SrZrBiSbO8 [#8] was studied in hybrid DFT (HSE06), where its mean atomic volume equals 14 A^3/atom.
PtCo5Ni4 [#156] was studied in DFT (r2SCAN), where its enthalpy of formation equals 0.0 eV per atom.
Na2ScAsSe2S2 [#10] (in the unit cell of Na2ScSbSe2S2) was studied in CAM-B3LYP, where its calculated bandgap equals 4.1 eV.
Experimentally, unstrained MnN (theta-MnN, tetragonally distorted NaCl type, I4/mmm) has an ordered moment of 3.3 μB (for Mn, 300 K, neutron powder diffraction). Within DFT-PBEsol, MnN [I4/mmm] (+2% biaxial strain in the (001) plane) is found to have a density of states within about 0.4 eV of the Fermi energy of 0.495 states/eV per atom, a largest single-site spin moment (m_max) of 2.993 μB, a spin-orbit-induced magnetic anisotropy energy (positive for an easy axis) of -0.004 meV atom⁻¹, a magnetocrystalline anisotropy energy density (positive for an easy axis) of -0.081 MJ/m³, an atomic orbital magnetic moment (most magnetic element) of -0.002 μB and an energy relative to the unstrained structure of 10.29 meV atom⁻¹.
C2H6Mg [P21/c] was studied in HSE06+D3, where its mean atomic volume equals 8 A^3/atom.
Within DFT (r2SCAN), MgNiGaO4 [#74] (+0.5% (100) biaxial strain) is found to have a density of states within about 0.4 eV of the Fermi energy of 0.138 states/eV per atom, a spin polarization near the Fermi level of 99.46 %, a largest single-site spin moment (m_max) of 0.910 μB, an energy relative to the unstrained structure of 0.486 meV atom⁻¹ and an average in-plane stress (σ_xx + σ_yy)/2 (tensile > 0) of 1.834 GPa.
In6AlPSb6 [#44] (in the unit cell of Ga6AlPSb6) was studied in HISS, where its calculated E_g (direct) equals 0.725 eV.
Within DFT-PBEsol, Ca3Sc2O6 [I4/mmm] is found to have a mean atomic volume of 13 A^3/atom.
InSH [#6] was studied in HSE06+D3, where its calculated bandgap equals 2.6 eV.
Pt4Cu3Sn [#139] was studied in DFT (r2SCAN), where its mean atomic volume equals 14 A^3/atom.
Within DFT (r2SCAN), BaMgGa4 [#191] is found to have a ρ_calc of 5.340 g/cc, an average nearest-neighbour interatomic distance of 2.842 Å, an a-axis lattice constant of 4.549 Å, a length of lattice vector c of 7.644 Å and an average nearest-neighbor distance at the 14-coordinate Ba site of 3.597 Å.
Sr2Y4Au4ZnAgIn6 [#44] (in the unit cell of Ca2Y4Au4ZnAgIn6) was studied in DFT (r2SCAN), where its average nearest-neighbour interatomic distance equals 2.909 Å and its average nearest-neighbor distance at the 11-coordinate Sr site equals 3.247 Å.